DFT results

formula, symmetry, case, experimental value, functional, remark, result
ZrTe, P-6m2, "Mn substituting for Zr, 1 in 18", -, DFT-r2SCAN, -, cell length a 3.810 Å; lattice parameter c 3.864 Å; average distance from the impurity site to the 6 nearest atoms 2.918 Å; atomic volume change ΔΩ/Ω0 0.127 %
AgIn3P2Te2, P-4m2, "Ge substituting for P, 1 in 8", -, DFT-r2SCAN, -, cell length a 4.321 Å; lattice parameter c 12.76 Å; average distance from the impurity site to the 4 nearest atoms 2.596 Å; atomic volume change ΔΩ/Ω0 0.484 %
chalcopyrite ZGP, -, -, "band gap 2.0 eV (single crystal, absorption edge and electroreflectance)", TASK, -, calculated width of the largest electronic gap close to EF 1.813 eV; calculated energy separation between the highest filled and lowest empty states 1.813 eV
X2-Y2SiO5, C2/c, -, formation enthalpy -2868 kJ/mol (high-temperature drop solution calorimetry), MACE-MPA-0 (machine-learned potential), -, formation energy from the elements -3.5 eV/atom
CrAu6In, #123, "iron dopant on a chromium site, on 1 of 4 sublattice sites", -, DFT-r2SCAN, not the ground state, cell length a 4.179 Å; lattice parameter c 8.109 Å; average distance from the impurity site to the 12 nearest atoms 2.875 Å; atomic volume change ΔΩ/Ω0 -0.326 %
Li4MgCdCo2N4, #6, -, -, DFT-PBEsol, not the ground state; doubtful: it relaxed to a cell whose proportions differ from the given one's by over 8%, net magnetization 0.4 μ_B/atom
(100) CsCdInP2 surface, #12, 13.7 Å thin film, -, DFT-HSE06, -, calculated Eg^dir 1.416 eV
NbPt9Zn2, P4/mmm, "neutral Pt vacancy (site 4 of 4), 24-atom cell, from the pure elements", -, DFT-PBEsol, -, formation energy 1.9 eV
UWB4, #65, "neutral missing tungsten atom, 24-atom simulation cell", -, HISS, doubtful, net magnetic moment of the simulation cell (spin only) 6.905 μB
MgHgTe2, I-42d, -, -, DFT-HSE06, -, me* 0.12 m_0
CsInBr3, #148, "neutral missing cesium atom, 30 atoms per supercell, pure elements as reference", -, MACE-MPA-0 (machine-learned potential), -, formation energy 3.5 eV
Ca2RhIn3, #166, "neutral calcium-on-rhodium antisite, 24 atoms per supercell, pure elements as reference", -, SevenNet-0 (machine-learned potential), "doubtful: the cell, or its vacuum, may be too small for this result", formation energy 0.9 eV
(10-11) ScPt3Ga3 surface, #148, 11.0 Å thin film, -, r²SCAN+rVV10, -, vacuum work function 4.5 eV
chromium disulfide, #160, "free-standing 2D crystal, thickness of 3 layers", -, rMGGAC, -, mh* (harmonic average over directions) 1.845 m_0
HfTi2C, #65, "neutral oxygen at an interstitial site, 36 atoms per supercell, pure elements as reference", -, DFT-PBEsol, -, formation energy -5.3 eV
Pd5InGe, P4/mmm, "Li substituting for Pd (12-fold site), 1 in 20", -, r²SCAN+D3(BJ)-ATM+SOC, -, density of states within about 0.4 eV of the Fermi energy 0.269 states/eV per atom
Ir4CuGa3, #139, -, -, DFT-PBEsol, -, formation energy from the elements -0.3 eV/atom
V5MnRu6, #65, -, -, WC, not the ground state, net magnetization 0.4 μ_B/atom
Ra2LuSbO6, #225, "neutral oxygen interstitial, 30-atom simulation cell", -, DFT-PBEsol, -, net magnetic moment of the simulation cell (spin only) 2 μB; largest atomic spin magnetic moment 1.131 μB
LiMgRh2Zn2, #1, -, -, DFT-r2SCAN, -, mean nearest-neighbour (NN) distance of lithium for a coordination number of 14 2.808 Å
CdAl4P4S, #8, -, -, PBEsol+D3(BJ), doubtful, me* 0.35 m_0
Li2PdBr6, #162, "free-standing 2D crystal, thickness of 3 layers", -, DFT (LDA), -, calculated Eg^dir 1.195 eV
BiI2Br, #1, -, -, PBEsol+D3, doubtful: it includes the strain energy of another functional's geometry, formation energy referenced to the R-3 phases of BiBr3 and BiI3 6.145 meV atom⁻¹
Ag2CdP2S6, #15, "free-standing 2D crystal, 1L", "bulk Ag2CdP2S6 (C2/c): band gap 2.49 eV (298 K, diffuse reflectance)", HSE03, -, calculated VBM–CBM gap 3.0 eV